Computed values

- tetragonal PtHgCd2 (I4/mmm): r2SCAN volume 18.8 Å³/atom
- tetragonal CaBiO2Br (I4mm): r2SCAN εs 17.1
- hexagonal TaReC2 (P-6m2): r2SCAN ρ 15.28 g cm⁻³, energy above the convex hull of competing phases 150 meV per atom, atomisation energy per atom 7.91 eV atom⁻¹, density of states at the Fermi level 0.09 per eV per atom
- orthorhombic TaOF3 (Cmcm): r2SCAN+rVV10 volume 15.8 Å³/atom
- cubic PtBe (Pm-3m): r2SCAN+rVV10 formation energy -0.75 eV atom⁻¹
- cubic La3Ir4Ge4 (I-43m): r2SCAN formation energy -0.82 eV atom⁻¹
- chalcopyrite TlCuS2: r2SCAN+rVV10 magnetic moment per atom 0.00 Bohr magnetons per atom
- cubic TiCrRe2 (Fm-3m): PBE formation energy -0.19 eV atom⁻¹
- orthorhombic CsMoO2F3 (Imma): HSE06 (remark: without LO-TO splitting) highest-frequency Γ mode without LO–TO splitting 1048 1/cm
- orthorhombic Rb3PtSb (Cmcm): r2SCAN+rVV10 formation energy -0.33 eV atom⁻¹
- hexagonal K3LuSi2O7 (P6_3/mmc): r2SCAN volume 15.2 Å³/atom; vs measured: volume 15.09 Å³/atom (diffraction)
- Cu3Au-type PdCu3: anisotropic Eliashberg theory in PBEsol critical temperature within the anisotropic Migdal–Eliashberg formalism 0.0 K
- trigonal LiTaMoO6 (P31c): r2SCAN formation energy -2.52 eV atom⁻¹
- rhombohedral NiTe (R3m): r2SCAN+rVV10 calculated electronic band gap 0.00 eV
- tetragonal La2Pd2O5 (P4_2/m): r2SCAN ρ 7.48 g cm⁻³, energy above the convex hull of competing phases -60 meV per atom, atomisation energy per atom 5.76 eV atom⁻¹; vs measured: density 7.555 g/cm³ (powder, X-ray)
- tetragonal HCl (P4/nmm): r2SCAN+D4 formation energy -0.58 eV atom⁻¹
- monoclinic PtP2O7 (P2_1/c): r2SCAN lattice contribution to the thermal conductivity at room temperature, maximized over direction (Boltzmann equation, r2SCAN functional) 10.11 W m⁻¹ K⁻¹, phonon MFP at 50% of cumulative κL at room temperature from the Boltzmann transport equation with r2SCAN 95.2 nm, isotope-pure κph at room temperature, averaged over directions (BTE, r2SCAN) 7.81 W m⁻¹ K⁻¹, four-phonon contribution to the total scattering rate of heat-carrying phonons at room temperature (BTE, r2SCAN) 17 %
- tetragonal BaRh2P2 (I4/mmm), element: Rh: r2SCAN, initial state alone average rhodium 3d5/2 XPS binding energy (initial-state estimate) 307.71 eV, largest initial-state Rh 3d5/2 core-level shift between any two sites 0.00 eV
- orthorhombic LuHgSeI (Cmcm): HSE06 calculated electronic band gap 1.43 eV
- orthorhombic CsCuZrSe3 (Cmcm): r2SCAN ρ 5.37 g cm⁻³, atomisation energy per atom 4.32 eV atom⁻¹
- ferroelectric LiTaO3 (R3c): r2SCAN electronic dielectric permittivity εel (r2SCAN meta-GGA) 4.63; vs measured: electronic permittivity 4.527 (single crystal, along c, 300 K, polarized infrared reflectivity)
- trigonal SrGeTeO6 (P312): a calculation of effective masses (r2SCAN on HSE06's structure, without spin-orbit coupling) effective hole mass mh* along the direction of smallest mass 6.20 m₀, hole effective mass in the heaviest direction 9.63 m₀, VB1–VB2 splitting at the VBM 0.29 eV, smallest r2SCAN-calculated vertical energy difference between the electron band and the next band near the CB edge 2.82 eV, minimum VB1–VB2 splitting over states near the VBM 0.04 eV
- cubic NaLuGe (F-43m): r2SCAN magnetic moment per atom 0.00 Bohr magnetons per atom
- skutterudite RuSb3: r2SCAN formation energy -0.15 eV atom⁻¹